compound; space group; case; functional; remark; result; observed
ordered Hf0.5Ti0.5O2; I-4m2; (100) slab, 5.8 Å thick film; HSEsol; -; calculated band gap E_g 4.12 eV; Hf0.5Ti0.5O2 (orthorhombic, Pbcn): optical gap = 3.42 eV (film, as deposited, indirect allowed transition, XPS Hf:Ti 0.48:0.52, optical absorption)
WSSe; Cm; sheet, 1 layer; PBE+D3(BJ); doubtful; conduction band minimum below the vacuum level 3.98 eV; -
K4ZnAs2; R-3m; -; PBEsol; -; average volume per atom 35.2 A^3/atom; volume = 36.67 Å³/atom (293 K, diffraction)
TaMoS3Se; P3m1; -; PBE+D3(BJ); doubtful; DOS near E_F (about ±0.4 eV) 0.352 states/eV per atom; -
Pd5NiTe6; P-3m1; -; PBEsol; -; DOS near E_F (about ±0.4 eV) 0.579 states/eV per atom; -
2H-gallium antimonide; -; (10-10) slab, 15.2 Å thick film; revPBE; -; ionization potential 4.21 eV; GaSb (F-43m): ionisation energy = 4.71 eV (photothreshold)
cobalt; -; (111) thin film, thickness ≈ 8 Å, Pd substituted for the outermost Co; PW91; -; "DOS near E_F (about ±0.2 eV) 0.855 states/eV per atom; spin polarisation near the Fermi level -52.09 %; max. atomic spin moment m_s 1.775 μ_B"; -
ordered Ga0.5Al0.5Sb; P-4m2; -; revPBE; -; "calculated widest DOS gap near the Fermi level E_F 0.519 eV; calculated HOMO-LUMO gap 0.519 eV"; -
AuCu2I3; P3m1; neutral Cu vacancy defect (Vac_Cu) (site 2 of 4), calculated in a cell of 36 atoms; PBE+D3(BJ); -; "calculated widest DOS gap near the Fermi level E_F 0.519 eV; calculated HOMO-LUMO gap 0.000 eV"; -
CdZn2S3; I-4m2; -; HSE06@PBE; -; calculated minimum direct band gap 2.571 eV; -
bcc silver; -; -; PBEsol; -; average volume per atom 16.7 A^3/atom; Ag (Fm-3m): volume = 17.06 Å³/atom (diffraction)
La2Ni2In; P4/mbm; (100) slab, 7.5 Å thick film; r²SCAN; -; surface energy σ 1.10 J/m²; -
ordered Si2.25Ge0.75N4; P1; neutral N vacancy defect (Vac_N) (site 8 of 16), calculated in a cell of 28 atoms; HSE06@PBE; -; "calculated widest DOS gap near the Fermi level E_F 2.326 eV; calculated HOMO-LUMO gap 1.326 eV; net μ_spin per cell 1 μ_B; max. atomic spin moment m_s 0.163 μ_B"; -
SrBiSbO6; P312; (11-20) surface, 5.4 Å film; PBE+D3(BJ); -; calculated minimum direct band gap 1.310 eV; -
Si4CGe3; Amm2; Bi-on-Si substitution (Bi_Si) (next to 2 C), 1-in-16 replacement; GFN1-xTB (tight binding); -; DOS near E_F (about ±0.4 eV) 0.172 states/eV per atom; -
lithium magnesium nitride; Pnma; neutral Li vacancy defect (Vac_Li), calculated in a cell of 24 atoms; PBEsol; -; "average displacement of first-nearest-neighbor atoms away from the defect site -0.082 Å; maximum displacement of a host atom from its unrelaxed position 0.430 Å"; -
Mo4Ag; Fmmm; (010) slab, 6.6 Å thick film; PET-OMat-S (machine-learned potential); -; surface energy σ 2.18 J/m²; -
rock-salt MgS; Fm-3m; (110) surface, 7.3 Å film; r2SCAN+D3(BJ); -; conduction band minimum below the vacuum level 3.05 eV; -
Cu2ZnSnSe3S; P1; -; PET-OMAD-S+D3(BJ) (machine-learned potential); -; average volume per atom 21.0 A^3/atom; -
zinc-blende gallium phosphide; -; -; AM05; -; average volume per atom 20.5 A^3/atom; volume = 20.24 Å³/atom (diffraction)
Cd3HgSb4S8Cl4; Pm; -; PBE; -; "avg. distance from Cd to its 6 NNs 2.737 Å; avg. distance from Hg to its 6 NNs 2.829 Å"; -
TiMo2WGe8; Pm; -; PW91; -; DOS near E_F (about ±0.4 eV) 0.352 states/eV per atom; -
4H-SiC; P63mc; N substituting for C (site 1 of 2), 1 in 16; revPBE+D3(BJ); -; "calculated widest DOS gap near the Fermi level E_F 1.815 eV; calculated HOMO-LUMO gap 0.000 eV"; undoped SiC (4H, P63mc): band gap = 3.25 eV (indirect)
PtNiGeSi; P21/m; (010) surface, 7.2 Å film; r²SCAN; -; E_vac − E_F 4.81 eV; -